## InAl4As2Sb3 [Cm]
MS2 results
theoretical E$_{gap}$: 1.12 eV

## KLiZnO2 [C2/m], Cd substituting for Zn, 1 in 6
HSE06 results
theoretical largest eigenvalue gap in the neighborhood of the Fermi level: 3.687 eV
theoretical HOMO-LUMO energy gap ΔE$_{HL}$: 3.687 eV

## Ag1 Ga1 P2 S6 [C2, no. 5], isolated sheet, 2 ML
r2SCAN+D3(BJ) results
valence band maximum below the vacuum level: 5.99 eV

## (100)-oriented C3 Mg2 surface [C2/m, no. 12], film thickness 9.3 Å
N12-SX results
valence band maximum below the vacuum level: 4.33 eV

## Ba1 Cu1 Sc1 Te3 [Cmcm, no. 63], Na on the Ba site ($\mathrm{Na_{Ba}}$), site fraction 1/6
WC results
remark: doubtful: it includes the strain energy of another functional's geometry
substitution energy E$_{sub}$: 2.29 eV

## Ba2 Rh2 Zn1 [R-3m, no. 166]
MACE-MPA-0 (machine-learned potential) results
bulk modulus B$_{0}$: 23 GPa

## Cu1 Ge1 Sr1 [P-6m2, no. 187]
PBEsol results
remark: doubtful
density of electronic states g(E) within roughly 0.4 eV on either side of the Fermi level: 0.566 states/eV per atom

## Br4 Cs1 I2 K1 Ta1 [I-4m2, no. 119]
PBEsol results
theoretical E$_{gap}$: 0.00 eV

## C4 Ta1 W1 Zr2 [P2/m, no. 10], neutral Ta-on-W antisite defect ($\mathrm{Ta_{W}}$), 32 atoms per supercell
HISS results
density of electronic states g(E) within roughly 0.4 eV on either side of the Fermi level: 0.227 states/eV per atom

## (11-20)-oriented Ca1 O6 Sn1 Te1 surface [P312, no. 149], film thickness 10.6 Å
HSE06 results
valence band maximum below the vacuum level: 8.03 eV

## Ga1 Mn2 W1 [P4/mmm, no. 123]
PBEsol+DMFT results
highest long-lived on-site d-electron moment in the paramagnetic (PM) phase: 0.519 μ_B
largest instantaneous d-electron local moment: 1.983 μ_B
mass enhancement m*/m: 1.589

## (11-20)-oriented As2 Be2 Li1 Na1 surface [P-3m1, no. 164], film thickness 5.7 Å
HSE06 results
specific surface energy: 0.79 J m⁻²

## Mo2 Ni3 Ru3 [P-6m2, no. 187], Pt on the Ru site ($\mathrm{Pt_{Ru}}$), site fraction 1/9
LDA results
density of electronic states g(E) within roughly 0.4 eV on either side of the Fermi level: 0.824 states/eV per atom

## Mo2 O7 Y2 [Fd-3m, no. 227], Sr on the Y site ($\mathrm{Sr_{Y}}$), site fraction 1/8
r2SCAN results
a: 10.30 Å
average distance from the dopant site to its 8 nearest neighbors: 2.548 Å
relative variation of the volume per atom: 0.961 %

## Ga6P2As3Sb [Cm]
HSE06 results
theoretical E$_{gap}$: 1.11 eV

## U2SbN2 [I4/mmm]
rVV10 results
atomic volume: 19.1 Å³ per atom
observed: volume = 18.67 Å³/atom (diffraction)